Computed values

Crystal & Symmetry & System & Method & Remark & Result & measured \\
\hline
CrCuO$_2$ & C2/m & at 5 GPa & RPBE & - & highest spin magnetic moment among all atomic sites 2.640 μB & CrCuO2 (R-3m): ordered moment 2.8 μB (for Cr, give or take 0.2, the largest moment of an elliptical helix, at 5 K, by neutron diffraction, on a single crystal) \\
HfSiC2 & P3m1 & +2.25% shear strain between [1-100] and [0001] & DFT-PBE & - & theoretical E$_g$^dir 1.185 eV & - \\
ilmenite-type SnMnO$_3$ & R$\bar{3}$ & - & DFT-r2SCAN & - & calculated density 6.101 g/cm³; avg. NN distance r$_{NN}$ 2.062 Å; unit-cell edge length a 5.369 Å; cell length c 14.50 Å; mean bond length between the Sn site and its 6 nearest neighbours 2.088 Å & a = 5.359, c = 14.505 Å (diffraction) \\
NiPtFe & P3m1 & - & PET-OMat-S (machine-learned potential) & without LO-TO splitting & highest phonon wavenumber at q = 0 (without LO–TO splitting) 278 1/cm & - \\